First-principles data

## cubic PdHg (#198)
PET-MAD-S 1.6 (machine-learned potential) results
formation energy per atom: -0.14 eV per atom
experiment: PdHg (P4/mmm): formation enthalpy -0.245 eV/atom

## orthorhombic ZrCoSi (#62), (010) slab, 7.6 Å slab
r2SCAN+rVV10 results
surface energy γ: 2.83 J/m²

## Ga2V2O7 (C2/m), (010) surface, 4.3 Å film
LDA results
magnetization M: 0.17 μB/atom

## hexagonal KTe (#194)
r2SCAN results
a-axis length: 5.605 angstrom
unit-cell parameter c: 12.38 angstrom
experiment: a = 5.654, c = 12.339 Å (diffraction)

## trigonal W2MoSiC4 (#156), (11-20) slab, 6.2 Å slab
r2SCAN+SOC results
remark: doubtful: the cells may differ in a second way, such as a distortion that only some of them made, so their differences needn't come from the stated change
surface energy γ: 1.56 J/m²

## rhombohedral BaPd2Au (#166), (10-10) slab, 4.0 Å slab
HSE06 results
calculated bandgap energy: 0.00 eV

## IrPdSi2 (P21/m)
r2SCAN results
calculated bandgap energy: 0.00 eV

## tetragonal Ag8P (#139)
r2SCAN results
density of states within about 0.4 eV of the Fermi energy: 0.280 states/eV per atom

## tetragonal Mg2RuPt9 (#123), gold replacing platinum (site 3 of 4), 1 in every 18 substituted
r2SCAN results
energy of substitution: 0.40 eV

## hexagonal YCuPb (#186), (10-10) slab, 3.9 Å slab
r2SCAN+rVV10 results
vacuum work function: 4.10 eV

## orthorhombic BaSr2S3 (#71), scandium replacing strontium, 1 in every 10 substituted
r2SCAN results
a-axis length: 4.301 angstrom
b lattice parameter: 6.138 angstrom
unit-cell parameter c: 12.99 angstrom
average of the 6 shortest interatomic distances from the doping site: 2.773 angstrom
change in cell volume per atom: -3.061 %

## Ti6CuZn (P4/mmm), neutral Ti-on-Cu antisite, 32-atom cell, from the pure elements
MS0 results
remark: doubtful: it includes the strain energy of another functional's geometry
formation energy E_f: 0.56 eV

## tetragonal Sc2ZrAlC (#123), neutral scandium vacancy, 30-atom supercell
PBEsol results
density of states within about 0.4 eV of the Fermi energy: 0.413 states/eV per atom

## rhombohedral ordered CuCNSe0.75S0.25 (#160)
r2SCAN results
hole effective mass (harmonic mean over directions): 0.570 m_0
mixing enthalpy with respect to R3m CuCNS and R3m CuCNSe: 0.996 meV/atom

## W2SeTe3, sheet
r2SCAN results
remark: doubtful
E_vac − E_CBM: 3.56 eV

## FrTlCl3, (110) slab, ≈8-Å-thick layer
HSEsol results
calculated bandgap energy: 2.74 eV

## tetragonal Sc2VO5 (#82), niobium replacing vanadium (4-fold site), 1 in every 5 substituted
r2SCAN results
a-axis length: 7.790 angstrom
unit-cell parameter c: 14.60 angstrom
average of the 4 shortest interatomic distances from the doping site: 1.854 angstrom
change in cell volume per atom: 0.788 %

## orthorhombic BaEuH2Cl2 (#74)
r2SCAN results
formation energy per atom: -1.81 eV per atom

## tetragonal Zr2NbSi2 (#127)
r2SCAN results
density of states within about 0.4 eV of the Fermi energy: 0.462 states/eV per atom

## monoclinic Ca2YAgSe4 (#10), neutral silver-on-calcium antisite defect (site 1 of 2), 32-atom supercell
HSE06 results
remark: doubtful: the k-mesh, or the interpolation on it, may be too coarse
calculated max. energy gap near E_F: 1.370 eV

## tetragonal CaPd4Ge2 (#136), (001) slab, 7.7 Å slab
r2SCAN results
surface energy γ: 1.37 J/m²

## tetragonal HfNi2B2 (#139), neutral nickel vacancy, supercell size: 25 atoms, reference: pure elements
r2SCAN results
formation energy E_f: 2.48 eV

## tetragonal ordered CsKTe0.75Se0.25 (#107)
r2SCAN results
VRH shear modulus G: 5.49 GPa
E_Hill: 14.50 GPa
mixing enthalpy with respect to P4/nmm CsKSe and P4/nmm CsKTe: 5.863 meV/atom
ν_H: 0.322
polycrystalline P-wave velocity: 2.455 km/s
transverse sound velocity v_t of the polycrystalline aggregate: 1.259 km/s

## orthorhombic K2Ag2GeS4 (#70), (001) slab, 5.2 Å slab
HSE12s results
ionisation energy: 5.75 eV